Computed values

1. cubic Mn3Rh13 (Im-3m, No. 229): r²SCAN K0 231 GPa
2. cubic CaIn7 (Fm-3m, No. 225): r²SCAN+rVV10 K0 45 GPa
3. monoclinic NaCaSiO3(OH) (P21, No. 4): r²SCAN K0 88 GPa
4. monoclinic LiScGe2O6 (P21/c, No. 14): r²SCAN K0 88 GPa [measured: bulk modulus 85.6 GPa (single crystal, single-crystal X-ray diffraction in a diamond-anvil cell)]
5. rhombohedral TaMo2C2 (R-3m, No. 166): r²SCAN K0 300 GPa
6. L10 NiCu: r²SCAN K0 193 GPa
7. tetragonal Nb3S2 (I4/mmm, No. 139): r²SCAN+rVV10 K0 83 GPa
8. hexagonal WSi2 (P6222): r²SCAN K0 238 GPa [measured: WSi2 (I4/mmm): bulk modulus 222 GPa]